1. 2H-molybdenum disulfide (P63/mmc): r²SCAN+rVV10 linear thermal expansion coefficient α_a at room temperature 6.0 ppm/°C, thermal expansion coefficient along the b axis at room temperature 6.0 ppm/°C, linear thermal expansion coefficient along the c axis at room temperature 8.1 ppm/°C [lab value: linear thermal expansion coefficient 1.9 10⁻⁶/K (hexagonal, in the basal plane, 300 to 1000 K), linear thermal expansion coefficient 8.65 10⁻⁶/K (hexagonal, along c, 300 to 1000 K)]
2. MAB phase manganese aluminum boride (Cmmm): r2SCAN linear thermal expansion coefficient α_a at room temperature 7.6 ppm/°C, thermal expansion coefficient along the b axis at room temperature 8.1 ppm/°C, linear thermal expansion coefficient along the c axis at room temperature 21.0 ppm/°C
3. BaRh2B2 (I4/mmm): r2SCAN linear thermal expansion coefficient α_a at room temperature 5.9 ppm/°C, thermal expansion coefficient along the b axis at room temperature 5.9 ppm/°C, linear thermal expansion coefficient along the c axis at room temperature 14.7 ppm/°C
4. TiNiSi-type MnCoGe: r2SCAN linear thermal expansion coefficient α_a at room temperature 16.0 ppm/°C, thermal expansion coefficient along the b axis at room temperature 13.4 ppm/°C, linear thermal expansion coefficient along the c axis at room temperature 8.0 ppm/°C
5. Ba4Ta2O9 (P63/m): r2SCAN linear thermal expansion coefficient α_a at room temperature 11.7 ppm/°C, thermal expansion coefficient along the b axis at room temperature 11.7 ppm/°C, linear thermal expansion coefficient along the c axis at room temperature -6.6 ppm/°C
6. V2AlC MAX phase (P63/mmc): r2SCAN linear thermal expansion coefficient α_a at room temperature 7.2 ppm/°C, thermal expansion coefficient along the b axis at room temperature 7.2 ppm/°C, linear thermal expansion coefficient along the c axis at room temperature 6.5 ppm/°C [lab value: linear thermal expansion coefficient 9.1 10⁻⁶/K (powder, in the basal plane, 298 to 1073 K, high-temperature X-ray diffraction), linear thermal expansion coefficient 10 10⁻⁶/K (211 MAX phase, along c, high-temperature diffraction)]
7. beta-iron selenide (P4/nmm): r²SCAN+rVV10 linear thermal expansion coefficient α_a at room temperature 11.9 ppm/°C, thermal expansion coefficient along the b axis at room temperature 11.9 ppm/°C, linear thermal expansion coefficient along the c axis at room temperature 19.6 ppm/°C
8. Sr3Ga3SbSi2O14 (P321): r2SCAN linear thermal expansion coefficient α_a at room temperature 6.1 ppm/°C, thermal expansion coefficient along the b axis at room temperature 6.1 ppm/°C, linear thermal expansion coefficient along the c axis at room temperature 6.5 ppm/°C